Crystal  Symmetry  Case  experiment  Theory  Remark  Result
cubic VN  -  -  volume 8.79 Å³/atom (diffraction)  DFT (PBE)  -  volume 8.8 Å³ per atom
rutile MoO2  -  -  volume 11.02 Å³/atom (diffraction)  LAK  -  volume 11.8 Å³ per atom
Ga4Al4N7As  Cm  -  -  DFT (PBEsol)  -  density of states within about 0.4 eV of the Fermi level 0.043 states/eV per atom
InTe  P63/mmc  -  -  PBE+D3(BJ)  -  lowest optical phonon at the zone centre (negative if imaginary) 17.19 cm⁻¹
Si  -  -  highest zone-centre phonon 520 cm⁻¹ (Raman scattering)  DFT (r2SCAN)  without LO-TO splitting  top optical phonon 518 cm⁻¹
CsO3Cl  P21/m  -  CsO3Cl (R3m): formation enthalpy -94.6 kcal/mol (298 K)  DFT (PBEsol)  -  energy of formation -0.86 eV per atom
rhombohedral Bi2Se3  R-3m  at 1.5 GPa  Bi2Se3 (rhombohedral tetradymite, R-3m) at ambient pressure: highest zone-centre phonon 178.2 cm⁻¹ (single crystal, 10 K, Raman scattering)  GFN1-xTB (tight binding)  without LO-TO splitting  top optical phonon 210 cm⁻¹
Pb2SnGe  P-4m2  -3% [110] uniaxial strain  -  PET-OMAD-S (machine-learned potential)  -  energy relative to the unstrained cell 2.381 meV/atom; uniaxial stress, positive in tension -0.726 GPa
In8MoSSe6  P3m1  -  -  rVV10  -  calculated band gap 0.00 eV
HfN  P63/mmc  -  -  DFT (PBE)  without LO-TO splitting  top optical phonon 642 cm⁻¹
Hg3Zn5S8  P3m1  +1% biaxial strain in the (0001) plane  -  DFT (PBE)  -  energy relative to the unstrained cell 1.268 meV/atom; mean in-plane stress, positive in tension 1.032 GPa
AlTaO4  C2/m  +3% [010] uniaxial strain  -  DFT (PBE)  -  energy relative to the unstrained cell 8.742 meV/atom; uniaxial stress, positive in tension 7.829 GPa
Sb  P63/mmc  -  a = 3.33, c = 5.23 Å (diffraction); Sb (trigonal, R-3m): density 6.62 g/cm³ (293 K)  DFT (PBEsol)  -  density 7.723 g/cm³; mean distance to the nearest neighbour 3.267 Å; lattice constant a 3.403 Å; lattice constant c 5.221 Å; shortest distance from Sb to another atom 3.267 Å
Ta2AgCu3  P3m1  -  -  WC  -  density of states within about 0.2 eV of the Fermi level 0.640 states/eV per atom
GeSi2N4  P21/m  +1% [001] uniaxial strain  -  DFT (PBE)  -  hole mass (harmonic mean over directions) 1.183 m_e; energy relative to the unstrained cell 0.958 meV/atom; uniaxial stress, positive in tension 2.841 GPa
Mg2ZnO3  C2/m  -3% (001) biaxial strain  -  PBE0@PBE  -  calculated band gap 5.50 eV
WTiC2  P-6m2  -  -  DFT (PBE)  -  volume 12.0 Å³ per atom
Ge7Si  Cm  -  -  DFT (r2SCAN)  doubtful: it includes the strain energy of another functional's geometry  energy of formation 0.00 eV per atom
SbB3O6  C2  -  -  LAK  -  mean electron mass 0.82 electron masses
GaAl4P5  Imm2  -  -  MACE-MPA-0+D3(BJ) (machine-learned potential)  without LO-TO splitting  top optical phonon 455 cm⁻¹
TiO2  P42/nmc  at a pressure of 8 GPa  TiO2 (P42/mnm) at ambient pressure: volume 10.41 Å³/atom (diffraction)  LAK  -  volume 9.6 Å³ per atom
TaW2MoSe8  Pmm2  +2% (010) biaxial strain  -  DFT (LDA)  doubtful  density of states within about 0.4 eV of the Fermi level 0.254 states/eV per atom
Hf2GeSiO8  I-4  -  -  DFT (PBE)  doubtful  hole mass (harmonic mean over directions) 1.469 m_e
alpha-Li3N  -  +1% (0001) biaxial strain  unstrained Li3N (P6/mmm): band gap 2.2 eV (300 K)  hybrid DFT (HSE06)  -  calculated band gap 1.93 eV
RuPd2NiSi4  Pm  -1.2% [100] uniaxial strain  -  LDA (VWN)  -  density of states within about 0.2 eV of the Fermi level 0.287 states/eV per atom
BaLi2  P6/mmm  -  -  PET-OMat-S (machine-learned potential)  -  elastic constant C44 8.92 GPa; Poisson's ratio (Hill average) 0.291; longitudinal speed of sound in a polycrystal 2.643 km/s; transverse speed of sound in a polycrystal 1.436 km/s; elastic Debye temperature 142.4 K
SnWO5  Pmc21  +3% (100) biaxial strain, out-of-plane dimension fixed  -  DFT (PBE)  -  energy relative to the unstrained cell 9.606 meV/atom; mean in-plane stress, positive in tension 2.900 GPa
GdFe4Al8  I4/mmm  -2.4% biaxial strain in the (001) plane  -  PBE+U  -  density of states within about 0.4 eV of the Fermi level 0.572 states/eV per atom; spin polarisation near the Fermi level -25.90 %; largest spin moment on one atom 6.869 μB
GeZrCSn  P3m1  -  -  DFT (LDA)  doubtful: it includes the strain energy of another functional's geometry  energy of formation 0.41 eV per atom
ScAlN2  R-3m  +2% (11-20) biaxial strain  -  GW (G0W0@PBE)  -  calculated band gap 2.05 eV
MoWS3Se  Pm  -  -  r2SCAN+rVV10  -  calculated smallest direct gap 1.628 eV
spinel ZnCr2O4  -  -  -  DFT (PBEsol)  not the ground state  net moment 0.86 μB per atom